Computed values

Within SevenNet-l3i5 (machine-learned potential), GaAlIn2O6 in R3 is found to have a B_0 of 162 GPa. YAl2Sc4N7 in C2/m was studied in PET-OMAD-S (machine-learned potential), where its B_0 equals 198 GPa. rock-salt SnP in Fm-3m was studied in DFT (PBE), where its B_0 equals 75 GPa. Within DFT (PBE), HfZr2TiSi4 in Pm is found to have a B_0 of 144 GPa. Within DFT (PBEsol), Li2NbBiO6 in R-3 is found to have a B_0 of 127 GPa. Ga2AsN in P-4m2 was studied in PET-OMAD-S (machine-learned potential), where its B_0 equals 104 GPa. Nb3Au in Pm-3n was studied in PET-OMAD-S (machine-learned potential), where its B_0 equals 178 GPa. InGa3PAs2Sb in Pmm2 was studied in MACE-MPA-0 (machine-learned potential), where its B_0 equals 58 GPa. Within PET-OMat-S (machine-learned potential), A15 Nb3Al is found to have a B_0 of 144 GPa. Measurements on it find a bulk modulus of 177 GPa (powder). In2PSb in R-3m was studied in MACE-MPA-0 (machine-learned potential), where its B_0 equals 55 GPa. InAu2Bi in P-6m2 was studied in optB88-vdW, where its B_0 equals 71 GPa. Within PET-MAD-S 1.6 (machine-learned potential), In2AlAsN2 in Cm is found to have a B_0 of 110 GPa. CoNiGeSi in P4mm was studied in PET-OMat-S (machine-learned potential), where its B_0 equals 164 GPa. Ni3Ag3Sn2 in P-4m2 was studied in DFT (PBE), where its B_0 equals 116 GPa. L12 PtCu3 was studied in PET-OMat-S (machine-learned potential), where its B_0 equals 174 GPa. Within r2SCAN meta-GGA, SnSi7Ge3C5 in Cm is found to have a B_0 of 127 GPa.